| compound | space group | method | V/N [Å³ per atom] | experiment |
|---|---|---|---|---|
| scheelite-type YVO4 | I41/a | PBEsol | 11.6 | YVO4 (I41/amd): volume = 13.28 Å³/atom (diffraction) |
| Li5MgSbSe2 | Imm2 | r2SCAN+rVV10 | 20.2 | - |
| cubic Cs2PoTeO6 | Fm-3m | r2SCAN | 15.4 | - |
| monoclinic Mn2Pt2Cu3 | C2/m | r2SCAN | 13.6 | - |
| rhombohedral CaHfN2 | R-3m | HSE06 | 13.0 | - |
| rhombohedral Ni6Mo2As2O17 | R32 | r2SCAN+U+rVV10 | 11.1 | - |
| BaAg2TiTe4 | I-42m | r2SCAN+rVV10 | 32.5 | - |
| trigonal Sb3AsTe2 | P-3m1 | r2SCAN+rVV10 | 30.1 | - |
| tetragonal BaCa2H6 | P4/nmm | r2SCAN | 14.9 | - |
| rhombohedral HfTi2Nb2C4As | R-3m | r2SCAN | 12.2 | - |
| orthorhombic Mg2ZnTe3 | Cmc21 | HSE06 | 32.2 | - |
| triclinic Rb2Fe2SnSi5O16 | P1 | r2SCAN+U | 15.8 | - |
| trigonal MgAuTe2 | P-3m1 | r2SCAN+rVV10 | 29.7 | - |
| cubic CoIr14Ga16 | Fm-3m | r2SCAN | 14.0 | - |
| tetragonal Al2Te3 | P42/mnm | r2SCAN | 34.0 | - |
| monoclinic PbZnAlF7 | C2/c | r2SCAN | 11.8 | - |